First-principles data

We ran HSE12s on Cl2 Cs1 Hg1 N1 O3 in P63/mmc, hexagonal ((10-10)-plane biaxial strain: +1%, cell clamped out of plane) and found that its calculated band gap is 5.3 eV. Measurements on unstrained Cl2 Cs1 Hg1 N1 O3 (P63/mmc) find a band gap of 3.1 eV.

When Li8 O8 Si1 Sn1 in Amm2, orthorhombic is calculated with DD-RSH-CAM, the calculated band gap is 7.5 eV.

When a sheet of GaB3N2P2 is calculated with GW (G₀W₀@r2SCAN), the calculated band gap is 3.3 eV.

We ran DFT-PBEsol on Al5 Cu4 Mn1 in P4/mmm, tetragonal (-0.75% biaxial strain parallel to (100)) and found that its calculated band gap is 0.0 eV.

When Hf2WSi3C6 in P3m1 is calculated with DFT-PBEsol, the calculated band gap is 0.0 eV.

We ran HSE03 on Al2 O6 Te1 in P-31m, trigonal (-3% biaxial strain parallel to (11-20)) and found that its calculated band gap is 3.9 eV.

We ran DFT (LDA) on Sn2BiSbSe2S3 in Cm and found that its calculated band gap is 0.0 eV.

When NbPt2SSe5 in P3m1 is calculated with HSE06+D3(BJ), the calculated band gap is 0.0 eV.

When B2 O9 S2 in C2, monoclinic is calculated with HSE06+D3, the calculated band gap is 9.3 eV.

We ran GW (G₀W₀@PBEsol) on ordered SnSe0.5Te0.5 in Pmn21, orthorhombic and found that its calculated band gap is 0.7 eV.

We ran LAK on Cd3Be2Se3Te2 in R3m (at 4 GPa) and found that its calculated band gap is 0.0 eV.

When Mo2NbPtSe8 in P2/m (at 2 GPa) is calculated with vdW-DF2, the calculated band gap is 0.0 eV.

When Ac1 Bi2 Li2 Na1 in P-3m1, trigonal (lattice fixed to that of NaLi2AcSb2) is calculated with hybrid DFT (HSE06), the calculated band gap is 0.6 eV.

When As3 Mo1 Nb1 in C2/m, monoclinic is calculated with hybrid DFT (HSE06), the calculated band gap is 0.0 eV.

When Ba1 Ga1 Pd2 in R-3m, rhombohedral is calculated with hybrid DFT (HSE06), the calculated band gap is 0.0 eV.

When In4 Mg1 Mn1 Se8 in R3m, rhombohedral is calculated with PBEsol+DMFT (remark: not the ground state), the calculated band gap is 0.0 eV.